DFT results

Q: What does LDA give for L12 SnNi3 [Pm-3m]?
A: The DOS within ~0.4 eV of EF is 0.865 states/eV per atom.

Task: estimate the SG4 result for Ag₂Cu₂InNi₄Sn₃ [#44].
Answer: DOS within ~0.4 eV of EF 0.499 states/eV per atom

Q: What does HSE06 give for a La dopant on an Y site (LaY) in Al₄IrPt₃Y₂ [#115] (1 of 8 replaced)?
A: The DOS within ~0.4 eV of EF is 0.446 states/eV per atom.

Q: What does r2SCAN give for a neutral N interstitial in Ca2HfTaN4 [P2/m] (32-atom cell)?
A: The DOS within ~0.4 eV of EF is 0.193 states/eV per atom.

Task: estimate the PBEsol result for a neutral P interstitial in Y8ZnP3Te4 [R-3m] (32-atom cell).
Answer: DOS within ~0.4 eV of EF 0.415 states/eV per atom

Task: estimate the PBEsol result for Cu₅IrZr₆ [#65].
Answer: DOS within ~0.4 eV of EF 0.891 states/eV per atom

Task: estimate the r2SCAN result for a Cd dopant on a Mg site (CdMg) (next to 9 Mg and 3 Zr) in Mg₃Zr₂ [#166] (x_Cd = 8.33%).
Answer: DOS within ~0.4 eV of EF 0.702 states/eV per atom

Q: What does SG4 give for Al₃Ge₂PdSr₃ [#189]?
A: The DOS within ~0.4 eV of EF is 0.421 states/eV per atom.

Q: What does r2SCAN give for Ge₂Ni₂PdPt [#11]?
A: The DOS within ~0.4 eV of EF is 0.231 states/eV per atom.

Task: estimate the BEEF-vdW result for a neutral Sn-on-Y antisite defect (SnY) in Sn₃Y₄ [#220] (28 atoms per supercell).
Answer: DOS within ~0.4 eV of EF 0.509 states/eV per atom

Q: What does HSE06 give for Al₂Mg₇Zn₂ [#12]?
A: The DOS within ~0.4 eV of EF is 0.301 states/eV per atom.

Q: What does rVV10 give for a neutral O vacancy (next to 2 Co and 1 Ni) in Co3NiO8 [R-3m] (24-atom cell)?
A: The DOS within ~0.4 eV of EF is 0.751 states/eV per atom, the spin polarisation in the vicinity of the Fermi level is -43.47 %, the net spin magnetisation per cell is 5.682 μB and the maximum local spin moment is 0.696 μB.

Task: estimate the r2SCAN-L result for C₄HfTa₃ [#65].
Answer: DOS within ~0.4 eV of EF 0.294 states/eV per atom

Q: What does r2SCAN give for Zr substituting for Ca in CaAu2Al [R-3m] (1 in 8)?
A: The DOS within ~0.4 eV of EF is 0.436 states/eV per atom.

Q: What does LDA give for a Zn dopant on a Ni site (ZnNi) in Al₂NiW [#225] (1 of 8 replaced)?
A: The DOS within ~0.4 eV of EF is 0.768 states/eV per atom.

Q: What does PBEsol give for orthorhombic perovskite CaO₃V?
A: The DOS within ~0.4 eV of EF is 0.362 states/eV per atom.

Q: What does PBEsol give for a S dopant on an O site (SO) (4-fold site) in La₂Ni₂O₅ [#15] (1 of 20 replaced) (remark: doubtful: the moment doesn't fit the electron count, so bands are partly filled on this k-mesh)?
A: The DOS within ~0.4 eV of EF is 0.300 states/eV per atom, the spin polarisation in the vicinity of the Fermi level is -31.77 %, the net spin magnetisation per cell is 4.66 μB and the maximum local spin moment is 0.929 μB.

Task: estimate the PBEsol result for Ti substituting for Mo in MoNi2Al [P4/mmm] (1 in 8).
Answer: DOS within ~0.4 eV of EF 0.771 states/eV per atom

Q: What does HSE06 give for AgLaNiSi₂ [#129]?
A: The DOS within ~0.4 eV of EF is 0.281 states/eV per atom.

Task: estimate the r2SCAN+SOC result for V8CdIr7 [Fmmm] (close pair).
Answer: DOS within ~0.4 eV of EF 0.865 states/eV per atom

Q: What does PBEsol give for a Mn dopant on an Al site (MnAl) in MoSi2-type AlAu₂ [#139] (1 of 9 replaced)?
A: The DOS within ~0.4 eV of EF is 0.254 states/eV per atom, the spin polarisation in the vicinity of the Fermi level is 3.71 %, the net spin magnetisation per cell is 3.874 μB and the maximum local spin moment is 3.840 μB.

Q: What does r2SCAN give for AgGa₂La₂ [#12]?
A: The DOS within ~0.4 eV of EF is 0.736 states/eV per atom.

Q: What does r2SCAN+SOC give for Ru₂W [#15]?
A: The DOS within ~0.4 eV of EF is 0.757 states/eV per atom.

Q: What does r2SCAN give for a Zn dopant on a Ga site (ZnGa) (next to 12 Fe and 2 Ga) in Fe₁₃Ga₃ [#38] (1 of 6 replaced)?
A: The DOS within ~0.4 eV of EF is 0.504 states/eV per atom, the spin polarisation in the vicinity of the Fermi level is -36.70 %, the net spin magnetisation per cell is 67.96 μB and the maximum local spin moment is 2.796 μB.

Q: What does MS-PBEl give for a Ge dopant on a Sn site (GeSn) in CSi₆Sn [#156] (1 of 4 replaced) (remark: doubtful)?
A: The DOS within ~0.4 eV of EF is 0.103 states/eV per atom.

Q: What does PBEsol give for a Zn dopant on a Sn site (ZnSn) in Cu3Au-type Pt₃Sn (x_Zn = 11.1%)?
A: The DOS within ~0.4 eV of EF is 0.399 states/eV per atom.

Q: What does r2SCAN give for Mo₄Nb₂TaW [#10]?
A: The DOS within ~0.4 eV of EF is 0.551 states/eV per atom, the Voigt–Reuss–Hill shear modulus is 96.32 GPa, the polycrystalline Young's modulus (Hill) is 255.4 GPa, the E_mix (ref. TaNb₃Mo₄ and TaW₃Mo₄, both P2/m) is -10.84 meV per atom, the isotropic Poisson ratio (VRH) is 0.326 and the polycrystalline longitudinal sound velocity is 5.622 km/s.

Task: estimate the r2SCAN result for a neutral La-on-Mg antisite defect (LaMg) in Cu₃La₂MgZn₄ [#115] (40 atoms per supercell).
Answer: DOS within ~0.4 eV of EF 0.663 states/eV per atom

Task: estimate the LDA result for Cu₃PSe₄ [#215].
Answer: DOS within ~0.4 eV of EF 0.387 states/eV per atom

Q: What does PBEsol give for zinc-blende MnTe?
A: The DOS within ~0.4 eV of EF is 0.688 states/eV per atom, the spin polarisation in the vicinity of the Fermi level is -60.95 %, the Voigt–Reuss–Hill shear modulus is 9.92 GPa, the polycrystalline Young's modulus (Hill) is 27.22 GPa, the maximum local spin moment is 4.382 μB and the isotropic Poisson ratio (VRH) is 0.373.
As measured, MnTe (F-43m) has a Young's modulus of 34 GPa (film, nanoindentation on the). As measured, MnTe (hexagonal NiAs type, P63/mmc) has an ordered moment of 4.8 μB (for Mn, neutron diffraction).

Q: What does PBEsol give for B₆TaTi₂ [#162]?
A: The DOS within ~0.4 eV of EF is 0.218 states/eV per atom.

Q: What does r2SCAN give for a Zr dopant on an Y site (ZrY) in CFe₂Ga₂Y [#123] (1 of 4 replaced)?
A: The DOS within ~0.4 eV of EF is 0.537 states/eV per atom.